First-principles data

crystal & symmetry & theory & remark & result & experiment \\
\hline
Rb8Au2HgO & P-1, #2 & DFT-r2SCAN & - & NN Rb–O separation 2.74 Å; distance between nearest gold atoms 2.85 Å; NN Rb–Hg separation 3.48 Å; NN Rb–Au separation 3.53 Å & - \\
Nb7Fe3B8 & P6/mmm, #191 & DFT-r2SCAN & metallic, and in good metals electrons carry most of the heat & Pugh ratio (K/G) 1.41; longitudinal speed of sound 8.13 km s⁻¹; S-wave velocity VS 4.91 km s⁻¹; average elastic wave velocity vm 5.43 km s⁻¹; ΘD 726 K; minimum phonon thermal conductivity 2.0 W m⁻¹ K⁻¹ & Debye temperature = 688 K (hexagonal Nb7Fe3B8 type, ceramic, calorimetric, relaxation calorimetry) \\
Ba2Pt4ZnIn3 & P-4m2, #115 & DFT-r2SCAN & - & σ_abs/V for a small spherical nanoparticle in water at λ = 400–700 nm 25 μm²/μm³; σ_abs/V for a small spherical nanoparticle in water at λ = 700–1350 nm 5.6 μm²/μm³ & - \\
Sn3O4 & P4_2/mbc, #135 & DFT-r2SCAN & - & 5s orbital population per Sn atom (occupied states) 1.3; VBM-referenced center of mass of the occupied Sn 5s partial DOS -5.06 eV; 5p orbital population per Sn atom (occupied states) 1.1; VBM-referenced center of mass of the occupied Sn 5p partial DOS -3.98 eV; 2p orbital population per O atom (occupied states) 5.0; VBM-referenced center of mass of the occupied O 2p partial DOS -4.11 eV & - \\